Task: estimate the GGA-PBE result for ordered CdSe0.5Te0.5 (R3m).
Answer: lattice constant a 4.533 Å, lattice constant c 22.20 Å, density 5.440 g/cm³, mean distance to the nearest neighbour 2.730 Å, shortest distance from Te to its first shell of neighbours 2.823 Å and longest distance from Te to its first shell of neighbours 2.862 Å

Q: What does GGA-PBE give for ordered Sn0.5Ge0.5O2 (Cmmm) (+3% (010) biaxial strain, out-of-plane dimension fixed)?
A: The energy relative to the unstrained cell is 31.48 meV/atom and the mean in-plane stress, positive in tension is 14.18 GPa.

Q: What does rVV10 give for trigonal GST-124?
A: The bulk modulus is 36 GPa.

Q: What does PBE+U give for Gd2Au2Ga6Si3 (I4mm)?
A: The lattice constant a is 4.503 Å and the lattice constant c is 25.03 Å.

Task: estimate the GGA-PBEsol result for TiSi3O8 (R-3m) (under biaxial strain of -0.75% in the (11-20) plane).
Answer: volume 19 Å³/atom

Task: estimate the GGA-PBEsol result for HfZr3C3N (R3m) (under biaxial strain of +0.8% in the (11-20) plane).
Answer: lattice constant a 3.292 Å, lattice constant c 32.30 Å, density 8.304 g/cm³, mean distance to the nearest neighbour 2.292 Å, shortest distance from N to its first shell of neighbours 2.315 Å and longest distance from N to its first shell of neighbours 2.367 Å

Task: estimate the GGA-PBE result for YScInN3 (Cm).
Answer: mean electron effective mass 0.33 m_e

Q: What does GGA-PBEsol give for Au2In (P63/mmc)?
A: The volume is 19 Å³/atom.

Task: estimate the GGA-PBE result for CaF2-type nickel disilicide (under 16 GPa).
Answer: lattice constant a 5.284 Å, density 5.172 g/cm³, mean distance to the nearest neighbour 2.288 Å, shortest distance from Si to its first shell of neighbours 2.288 Å, longest distance from Si to its first shell of neighbours 2.288 Å and change in volume -8.591 %
Measurements on NiSi2 (C1, Fm-3m) at ambient pressure find a density of 4.859 g/cm³ (X-ray). Measurements on NiSi2 (fluorite, Fm-3m) at ambient pressure find a = 5.395 Å.

Task: estimate the DFT-LDA result for α-molybdic oxide (Pnma).
Answer: energy relative to the P21/c structure 41.15 meV/atom

Q: What does PET-MAD-S 1.6 (machine-learned potential) give for YSc2In3N6 (P3m1)?
A: The lowest optical phonon at the zone centre (negative if imaginary) is 70.05 cm⁻¹.

Q: What does PET-MAD-S 1.6 (machine-learned potential) give for zinc blende indium monoantimonide (F-43m)?
A: The shear modulus (Hill average) is 21.37 GPa, the Young's modulus (Hill average) is 55.25 GPa, the elastic constant C11 is 62.62 GPa, the elastic constant C12 is 35.39 GPa, the elastic constant C44 is 28.91 GPa and the Poisson's ratio (Hill average) is 0.293.
As measured, it has a shear modulus of 22.1 GPa (isotropic average of measured elastic constants), a Young's modulus of 61.9 GPa (zincblende, isotropic polycrystal average), a C11 of 68.47 GPa (zincblende, 298 K), a C12 of 36.7 GPa (single crystal, 298 K, adiabatic), a C44 of 31 GPa and a Poisson's ratio of 0.298 (isotropic average of measured elastic constants).

Q: What does HSE06@PBE give for dilithium tungstate (Fd-3m) (under biaxial strain of +2.4% in the (001) plane)?
A: The calculated band gap is 6.5 eV.
Experiment gives unstrained Li2WO4 (R-3) an optical gap of 3.5 eV (indirect-transition Tauc fit, Kubelka-Munk Tauc plot).

Task: estimate the PBE+D3(BJ) result for magnesium metagermanate (P4mm).
Answer: calculated smallest direct gap 2.414 eV
When MgGeO3 (Pbca) is measured, the optical gap is 5.68 eV (polycrystal, 295 K, diffuse reflectance).

Q: What does DFT-LDA give for Hf3NbS8 (P2/m)?
A: The density of states within about 0.4 eV of the Fermi level is 0.254 states/eV per atom.

Task: estimate the PET-MAD-S 1.6 (machine-learned potential) result for ordered AlP0.25As0.5Sb0.25 (Pm).
Answer: volume 24 Å³/atom

Q: What does PBEsol+U give for a sheet of CaH2O2?
A: The electron affinity is 1.1 eV.

Task: estimate the PBE+U result for Eu4PrGeSi2 (I4/mcm).
Answer: lattice constant a 7.919 Å and lattice constant c 15.29 Å

Q: What does GFN1-xTB (tight binding) give for ordered Sn0.125Si0.375Ge0.5 (Amm2) (-3% (001) biaxial strain, out-of-plane dimension fixed) (remark: without LO-TO splitting)?
A: The highest zone-center phonon frequency is 378 cm-1.

Q: What does WC give for a sheet of ordered SnS0.5Se0.5 (uniaxially strained by +2.4% along a shortest lattice vector)?
A: The calculated band gap is 0.7 eV.

Q: What does r²SCAN give for ordered Mg0.25Zn0.75O (Pm) (under biaxial strain of -0.75% in the (010) plane)?
A: The mean electron effective mass is 0.24 m_e.

Task: estimate the HSE result for trisodium arsenide (P63/mmc).
Answer: calculated smallest direct gap 0.675 eV

Task: estimate the WC result for CoNi3B2 (Fmm2) (+2% axial strain in the [001] direction).
Answer: calculated band gap 0.0 eV

Task: estimate the AM05 result for Cs2AgTaS4 (Fddd) (+3% axial strain in the [100] direction).
Answer: volume 33 Å³/atom
In the lab, unstrained Cs2AgTaS4 (Fddd) shows a volume of 32.40 Å³/atom (diffraction).

Task: estimate the GGA-PBE result for WC-type tantalum monoarsenide (remark: without LO-TO splitting).
Answer: highest zone-center phonon frequency 241 cm-1
As measured, TaAs (non-centrosymmetric body-centred tetragonal, I41md) has a highest zone-centre phonon of 260.9 cm⁻¹ (single crystal, 300 K, polarized Raman scattering).

Task: estimate the GGA-PBE result for ZrSn2N4 (Pm).
Answer: mean distance from the Sn site to its 4 nearest neighbours 2.071 Å

Q: What does GGA-PBEsol give for ZrMoCSi (R3m)?
A: The formation energy is -0.5 eV/atom.

Task: estimate the rSCAN result for titanium nitride fluoride (F-43m).
Answer: volume 10 Å³/atom

Task: estimate the GGA-PBEsol result for Co6Pd (C2/m) (under biaxial strain of -2.4% in the (001) plane).
Answer: volume 11 Å³/atom

Task: estimate the GGA-PBE result for Sc3Ga2AlN6 (P3m1) (under biaxial strain of -1.5% in the (0001) plane) (remark: doubtful).
Answer: hole mass (harmonic mean over directions) 0.715 m_e

Q: What does GGA-PBEsol give for MnP-type nickel monosilicide (Pnma)?
A: The volume is 12 Å³/atom.
When NiSi (Pnma) is measured, the volume is 12.10 Å³/atom (diffraction).

Task: estimate the DFT-LDA result for BiAsSTe2 (R3m) (on the lattice of BiSbSTe2) (remark: without LO-TO splitting).
Answer: highest zone-center phonon frequency 204 cm-1